Computed values

We ran r2SCAN+D3(BJ) on orthorhombic MoNb2S8W (space group Pmm2) ((010)-plane biaxial strain: +1%) and found that its density of states within about 0.4 eV of the Fermi energy is 0.392 states/eV per atom, its strain energy is 3.277 meV atom⁻¹ and its average in-plane stress (tensile positive) is 2.675 GPa.

When Nb2TiVO8 (space group Pmmm) is calculated with DFT (PBE), the density of states within about 0.4 eV of the Fermi energy is 0.487 states/eV per atom, the spin polarization ratio near the Fermi energy is 49.09 % and the maximum site-projected spin moment is 1.406 Bohr magnetons.

We ran PBE+D3(BJ) on orthorhombic HgO6Sn2Zn3 (space group Pmm2) (at a pressure of 6 GPa) (remark: doubtful) and found that its density of states within about 0.4 eV of the Fermi energy is 0.094 states/eV per atom.

When tetragonal Al8CuMo2Ni (space group P4/mmm) is calculated with DFT (PBEsol), the density of states within about 0.4 eV of the Fermi energy is 0.197 states/eV per atom.

We ran PBE+D3(BJ) on trigonal InSe4V (space group P3m1) (spin polarization neglected) (remark: doubtful) and found that its density of states within about 0.4 eV of the Fermi energy is 0.738 states/eV per atom.

We ran SCAN on orthorhombic Ag3Al8Ti (space group C222) and found that its density of states within about 0.4 eV of the Fermi energy is 0.407 states/eV per atom.

When Co3S4 (space group Fd-3m) is calculated with DFT (PBE), the density of states within about 0.4 eV of the Fermi energy is 0.664 states/eV per atom.

When Ti (space group R-3m) is calculated with r2SCAN meta-GGA, the density of states within about 0.4 eV of the Fermi energy is 1.164 states/eV per atom.

We ran DFT (PBE) on orthorhombic Al6CoRh3Ru2 (space group Pmmm) (ε = -3% along [001], all other strain components zero) and found that its density of states within about 0.4 eV of the Fermi energy is 0.321 states/eV per atom, its strain energy is 13.77 meV atom⁻¹ and its uniaxial stress σ (positive in tension) is -11.47 GPa.

When HfNb7N8 (space group P2/m) is calculated with DFT (PBEsol), the density of states within about 0.4 eV of the Fermi energy is 0.402 states/eV per atom.

We ran PBE+D3(BJ) on monoclinic S2Se6TaW3 (space group Pm) (+0.75% [001] uniaxial strain) and found that its density of states within about 0.4 eV of the Fermi energy is 0.254 states/eV per atom, its strain energy is 0.162 meV atom⁻¹ and its uniaxial stress σ (positive in tension) is 0.517 GPa.

We ran r2SCAN meta-GGA on rhombohedral AlNi8Ta3 (space group R3m) and found that its density of states within about 0.4 eV of the Fermi energy is 0.965 states/eV per atom.

When hexagonal As4Mo3Ta (space group P-6m2) is calculated with r2SCAN+rVV10, the density of states within about 0.4 eV of the Fermi energy is 0.396 states/eV per atom.

When hexagonal CuMg2 (space group P6222) is calculated with DFT (PBE), the density of states within about 0.4 eV of the Fermi energy is 0.320 states/eV per atom.

We ran LAK on monoclinic HfNbO8Si2 (space group P2) (remark: doubtful) and found that its density of states within about 0.4 eV of the Fermi energy is 0.308 states/eV per atom.

We ran r2SCAN meta-GGA on orthorhombic Nb3O8W (space group Cmmm) ((010)-plane biaxial strain: -2%) and found that its density of states within about 0.4 eV of the Fermi energy is 0.411 states/eV per atom, its strain energy is 19.81 meV atom⁻¹ and its average in-plane stress (tensile positive) is -13.95 GPa.

We ran DFT-LDA on VMoO5 (space group P4/n) (+3.6% shear strain between [001] and [110]) and found that its density of states within about 0.4 eV of the Fermi energy is 0.234 states/eV per atom, its spin polarization ratio near the Fermi energy is 24.77 % and its maximum site-projected spin moment is 0.601 Bohr magnetons. In the lab, unstrained VMoO5 (P4/n) shows an ordered moment of 0.41 μB (for V, 2 K, neutron powder diffraction).

We ran SCAN on tetragonal pentaniobium trisilicide (space group I4/mcm) and found that its density of states within about 0.4 eV of the Fermi energy is 0.379 states/eV per atom.

We ran PW91 on WS2 (space group P21/c) (-3% uniaxial strain along [001], other dimensions held) and found that its density of states within about 0.4 eV of the Fermi energy is 0.234 states/eV per atom.

When hexagonal Fe3Te3Tl (space group P63/m) (+1% [0001] uniaxial strain) is calculated with DFT (PBEsol), the density of states within about 0.4 eV of the Fermi energy is 0.658 states/eV per atom, the spin polarization ratio near the Fermi energy is 34.19 %, the maximum site-projected spin moment is 2.073 Bohr magnetons, the strain energy is 0.469 meV atom⁻¹ and the uniaxial stress σ (positive in tension) is 0.821 GPa.

When FeIn2S4 (space group Fd-3m) (no spin) is calculated with DFT (PBEsol), the density of states within about 0.4 eV of the Fermi energy is 0.895 states/eV per atom and the E − EFM (reference started ferromagnetic) is 787.9 meV per Fe atom.

When monoclinic MoTe4Ti (space group C2/m) is calculated with DFT-LDA, the density of states within about 0.4 eV of the Fermi energy is 0.727 states/eV per atom.

We ran DFT (PBE) on MnFeP (space group P4/nmm) and found that its density of states within about 0.4 eV of the Fermi energy is 0.752 states/eV per atom and its maximum site-projected spin moment is 2.909 Bohr magnetons. Experimentally, MnFeP (Pnma) has an ordered moment of 2.6 μB (for Mn).

When Cu2SbBr (space group P3m1) (on the lattice of Cu2AsBr) is calculated with PBE+D3(BJ), the density of states within about 0.4 eV of the Fermi energy is 0.344 states/eV per atom.